Crystal  Symmetry  Case  experiment  Method  Remark  Result
C5H3Cl2HgI2N  C2/c  -  -  DFT-LDA  -  electron band mass 1.26 m_e
CrV2NbN4  C2/m  -  -  MACE-MPA-0 (machine-learned potential)  -  enthalpy of formation -0.85 eV per atom
Ga2AlPSe3  Cm  -  -  TM  -  atomic volume 23.0 Å³ per atom
HgMgTe2  P63mc  -  -  DFT (PBEsol)  -  elastic stiffness constant C33 58.78 GPa; elastic stiffness constant C44 10.21 GPa; ν_VRH 0.356; polycrystalline longitudinal elastic wave velocity vl 3.063 km/s; vt (polycrystal) 1.447 km/s; θD from the mean sound velocity 149.6 K
Hf3Zr2WN6  P3m1  -  -  PET-OMAD-S (machine-learned potential)  -  enthalpy of formation -1.61 eV per atom
ReTi2S2Se4  P3m1  -  -  DFT-LDA  -  mean density of states in a window of roughly ±0.2 eV centred on EF 0.440 states/eV per atom
Hf6CrSn2  P-62m  -  -  MACE-MPA-0 (machine-learned potential)  -  G_Hill 49.73 GPa; VRH Young's modulus 128.5 GPa; elastic stiffness constant C11 163.8 GPa; elastic stiffness constant C12 68.36 GPa; elastic stiffness constant C13 83.75 GPa; elastic stiffness constant C33 128.8 GPa
ordered TiGe0.4Si0.6  P2/m  at a pressure of 3 GPa  -  DFT (r2SCAN)  -  unit-cell parameter a 6.711 Å; b 2.762 Å; cell parameter along the c axis 8.115 Å; density 5.345 g cm⁻³; mean nearest-neighbor separation 2.692 Å; shortest Ge nearest-neighbour distance 2.716 Å
Cs2InSb  P21/m  +1% uniaxial strain along [010], other dimensions held  -  hybrid DFT (HSE06)  doubtful  electron band mass 0.62 m_e
TaIr2  Cmmm  under uniaxial strain of -4.5% in the [100] direction, other dimensions fixed  -  DFT (PBEsol)  -  calculated Eg 0.00 eV
MnN2Se2  P-3m1  (0001) biaxial strain, ε = +1.5%  -  PBEsol+DMFT  -  maximum long-time d-shell magnetic moment in the paramagnetic phase 3.395 μ_B; largest instantaneous d-shell magnetic moment 3.605 μ_B
GaCu2Ag  P4/mmm  -  -  RPA@r2SCAN  doubtful: it includes the strain energy of another functional's geometry  enthalpy of formation -0.02 eV per atom
SrRu2Ga5  Immm  +4.5% [010]/[100] shear strain  -  CHGNet 0.3.0 (machine-learned potential)  doubtful: it relaxed to a cell whose proportions differ from the given one's by over 8%  strain energy per atom 1.260 meV/atom; shear stress τ 0.477 GPa
ordered CuInSi0.5Ge0.5Se4  C2  -  -  hybrid DFT (HSE06)  -  calculated Eg 1.93 eV
KBaMo6S6  P-6  -  -  optPBE-vdW  -  enthalpy of formation -0.99 eV per atom
Ti3VAl2N2  P3m1  -  -  hybrid DFT (HSE06)  -  mean density of states in a window of roughly ±0.4 eV centred on EF 0.356 states/eV per atom
Ba2PbMnO6  P-3m1  magnetic configuration: parallel  -  optPBE-vdW  -  atomic volume 16.5 Å³ per atom
MgPbSnSe3  P3m1  using the MgPbSnS3 cell parameters  -  DFT (r2SCAN)  -  bulk elastic modulus 90 GPa
ordered Mg0.4Cd0.6Se0.6Te0.4  R3m  ε_biax = -4.5% in the (10-10) plane, all other strains zero  -  DFT (r2SCAN)  -  hole effective mass mh* harmonically averaged over directions 0.343 m_e; strain energy per atom 44.52 meV/atom; average of the two in-plane principal stresses (tension taken as positive) -5.505 GPa
high quartz (silica)  -  under uniaxial strain of +1.6% in the [0001] direction, other dimensions fixed  -  non-SCC DFTB (tight binding)  -  strain energy per atom 2.198 meV/atom; axial stress under uniaxial loading (tensile positive) 3.358 GPa
CoMnF6  R-3  -  -  CHGNet 0.3.0 (machine-learned potential)  -  bulk elastic modulus 33 GPa
SrRhGaO6  P312  -  -  DFT (r2SCAN)  -  atomic volume 13.6 Å³ per atom
Sr3LaRuZnO8  Amm2  (100) biaxial strain, ε = +1.6%  -  DFT (r2SCAN)  -  largest local magnetic moment (spin contribution) 2.014 μ_B; strain energy per atom 4.265 meV/atom; average of the two in-plane principal stresses (tension taken as positive) 3.203 GPa
α-TiCu4  -  -  -  hybrid DFT (HSE06)  -  mean density of states in a window of roughly ±0.2 eV centred on EF 0.330 states/eV per atom
Ag2ScAlO4  R-3m  -  -  MS-B86bl  doubtful: it includes the strain energy of another functional's geometry  enthalpy of formation -1.97 eV per atom
AgAu5In4Sb4  P-1  at a pressure of 6 GPa  -  BEEF-vdW  -  mean density of states in a window of roughly ±0.4 eV centred on EF 0.354 states/eV per atom
LiMnI4  P2/m  -  -  DFT (r2SCAN)  -  mean density of states in a window of roughly ±0.2 eV centred on EF 0.373 states/eV per atom; spin polarization near the Fermi level 84.76 %; largest local magnetic moment (spin contribution) 4.097 μ_B
IrRu4Ag  P3m1  -  -  DFT (r2SCAN)  -  atomic volume 14.2 Å³ per atom
Mg2Sc2Pt3  R-3m  -3% biaxial strain in the (0001) plane  -  TPSS  -  mean density of states in a window of roughly ±0.2 eV centred on EF 0.507 states/eV per atom
MnPtRuSn  F-43m  at a pressure of 4 GPa  -  DFT (PBEsol)  -  atomic volume 15.1 Å³ per atom
chalcopyrite AgAlS2  I-42d  -  volume 20.80 Å³/atom (diffraction)  B1WC  -  atomic volume 20.6 Å³ per atom
Cr4PtPdNi2  Cmmm  at 10 GPa  -  DFT (r2SCAN)  -  atomic volume 11.7 Å³ per atom